crystal; space group; system; method; remark; result; experiment
orthorhombic In2GaPAs2; No. 71; -; PET-OMat-S (machine-learned potential); -; volume 22 Å³ per atom; -
monoclinic InGaN2; No. 8; -; HSE06@PBE; -; theoretical band gap 1.3 eV; In0.5Ga0.5N (alloy, wurtzite, P63mc): band gap 1.75 eV (film, 295 K, optical absorption)
RuCrCN; P63mc; -; DFT (PBEsol); -; volume 9 Å³ per atom; -
orthorhombic Zr5CrN6; No. 47; -; PET-OMat-S (machine-learned potential); -; "shear modulus (Hill average) 124.5 GPa; Young's modulus (Hill average) 316.3 GPa; Poisson's ratio (Hill average) 0.271; longitudinal speed of sound in a polycrystal 7.512 km/s; transverse speed of sound in a polycrystal 4.212 km/s; elastic Debye temperature 615.1 K"; -
delta′-LiAl3; No. 221; -; CHGNet 0.3.0 (machine-learned potential); -; volume 16 Å³ per atom; -
trigonal MgZnO2; No. 156; -; rSCAN; -; volume 12 Å³ per atom; -
trigonal Ga2AlSbAs2; No. 156; -3% uniaxial strain along [11-20]; r2SCAN meta-GGA; without LO-TO splitting; top optical phonon 374 cm⁻¹; -
trigonal InAlAsSb; No. 156; -3% uniaxial strain along [11-20]; DFT (PBEsol); -; density of states within about 0.2 eV of the Fermi level 0.054 states/eV per atom; -